{"formula": "GeS2", "sg": "P-3m1", "experiment": "GeS2 (phase not stated): band gap 3.4 eV", "xc": "HSE06 hybrid DFT", "calculated band-gap energy [eV]": 1.49}
{"formula": "ScAlP2", "sg": "P4/nmm", "xc": "r²SCAN+rVV10", "density ρ [g/cm^3]": 2.79, "energy relative to competing phases [meV per atom]": 311, "E_coh [eV atom⁻¹]": 4.67, "D(EF) [per eV per atom]": 0.08}
{"formula": "Zr2S5", "sg": "C2/m", "xc": "r²SCAN+rVV10", "enthalpy of formation [eV atom⁻¹]": -1.57}
{"formula": "LiF", "sg": "Fm-3m", "experiment": "volume 8.17 Å³/atom (diffraction)", "xc": "r2SCAN meta-GGA", "atomic volume [Å³ per atom]": 7.9}
{"formula": "V2O3", "sg": "Pna21", "experiment": "V2O3 (rhombohedral, R-3c): density 4.82 g/cm³", "xc": "r²SCAN+U", "density ρ [g/cm^3]": 4.66, "energy relative to competing phases [meV per atom]": 55}
{"formula": "MgTeO3", "sg": "P-31c", "xc": "r²SCAN+rVV10", "atomic volume [Å³ per atom]": 14.6}
{"formula": "In13P11S3", "sg": "P3", "xc": "r²SCAN+rVV10", "calculated band-gap energy [eV]": 0.74}
{"formula": "ZnCo2MnO4", "sg": "I-42m", "xc": "r²SCAN+U", "net magnetic moment per magnetic atom with unconstrained spin directions [μ_B]": 0.33}
{"formula": "Ba2AgNbO6", "sg": "Fm-3m", "xc": "HSE06 hybrid DFT", "magnetic moment per atom [μB/atom]": 0.00}
{"formula": "AgBi3", "sg": "P21/m", "xc": "r²SCAN+rVV10", "magnetic moment per atom [μB/atom]": 0.00}
{"formula": "LiCoTaS3", "sg": "P3m1", "xc": "r²SCAN+rVV10", "enthalpy of formation [eV atom⁻¹]": -1.09}
{"formula": "MgInSiN3", "sg": "P61", "xc": "r2SCAN meta-GGA", "enthalpy of formation [eV atom⁻¹]": -0.86}
{"formula": "Mg2WFe", "sg": "F-43m", "xc": "r2SCAN meta-GGA", "magnetic moment per atom [μB/atom]": 0.00}
{"formula": "FeSi3", "sg": "Cmce", "xc": "r2SCAN meta-GGA", "calculated band-gap energy [eV]": 0.00}
{"formula": "Nb2HgZn2Al2Si2", "sg": "Cmcm", "xc": "r2SCAN meta-GGA", "enthalpy of formation [eV atom⁻¹]": -0.27}
{"formula": "Ga2Ge", "sg": "P4/mmm", "xc": "r2SCAN meta-GGA", "atomic volume [Å³ per atom]": 19.1}
{"formula": "Ta2NbFe4Al", "sg": "P4/mmm", "xc": "r2SCAN meta-GGA", "bulk elastic modulus [GPa]": 177}
{"formula": "MoMn3As3", "sg": "P-1", "xc": "r²SCAN+rVV10", "remark": "the magnetic order is undecided", "magnetic moment per atom [μB/atom]": 0.00}
{"formula": "Ti4ZnN2(130)", "sg": "Cmcm", "xc": "r2SCAN meta-GGA", "surface energy [J/m2]": 1.91}
{"formula": "ScMnInBi3", "sg": "P3m1", "xc": "r²SCAN+rVV10", "enthalpy of formation [eV atom⁻¹]": -0.28}
{"formula": "(AsF3)(BF3)", "sg": "P21/c", "xc": "r²SCAN+rVV10", "atomic volume [Å³ per atom]": 13.7}
{"formula": "Li3In3Sn5", "sg": "R3m", "xc": "r²SCAN+rVV10", "atomic volume [Å³ per atom]": 26.9}
{"formula": "Rb6Cu4Pd5S12", "sg": "C2/m", "xc": "r²SCAN+rVV10", "density ρ [g/cm^3]": 4.35, "energy relative to competing phases [meV per atom]": 48, "E_coh [eV atom⁻¹]": 3.74}
{"formula": "Na3VO4·3H2O", "sg": "R3", "xc": "r2SCAN meta-GGA", "magnetic moment per atom [μB/atom]": 0.00}
{"formula": "ZnSi3P2", "sg": "C2", "xc": "LAK", "bulk elastic modulus [GPa]": 92}
{"formula": "SrMnN2", "sg": "I-42d", "xc": "r2SCAN meta-GGA", "largest atom-resolved magnetic moment [μ_B]": 2.50, "saturation magnetisation μ_0M_s [T]": 0.62, "abs((N_↑ − N_↓)/(N_↑ + N_↓)) at EF [%]": 100, "magnetic energy difference ΔE = E_other − EFM (lowest-energy other order) [meV per magnetic atom]": 10}
{"formula": "PbHf3O8", "sg": "P-42m", "case": "(210) surface", "xc": "r2SCAN meta-GGA", "surface energy [J/m2]": 1.70}
{"formula": "Na2Mg(SO3)2·2H2O", "sg": "P-1", "xc": "r²SCAN+rVV10", "density ρ [g/cm^3]": 2.35, "energy relative to competing phases [meV per atom]": 55, "E_coh [eV atom⁻¹]": 4.15}
{"formula": "LiZn2ScS4", "sg": "P3m1", "xc": "r²SCAN+rVV10", "density ρ [g/cm^3]": 3.30, "E_coh [eV atom⁻¹]": 4.12}
{"formula": "BaCaPd2O5", "sg": "P21", "xc": "r2SCAN meta-GGA", "atomic volume [Å³ per atom]": 14.3}
{"formula": "Mg4CoNi", "sg": "F-43m", "case": "double counting: fixed, bands: r2scan, kelvin: 600", "xc": "r²SCAN+DMFT at 600 K with a fixed double counting, paramagnetic", "Eg (DMFT, paramagnetic) [eV]": 0.0, "DMFT mass renormalization": 1.42, "Sommerfeld parameter γ per f.u. in dynamical mean-field theory (DMFT) [mJ/(mol K²)]": 15.5, "largest dynamically screened local magnetic moment along a single axis in the paramagnetic phase (DMFT) [μ_B]": 0.36, "largest instantaneous local magnetic moment along one axis from DMFT [μ_B]": 1.37}
{"formula": "Se2S", "sg": "C2", "xc": "r²SCAN+rVV10", "bulk elastic modulus [GPa]": 19}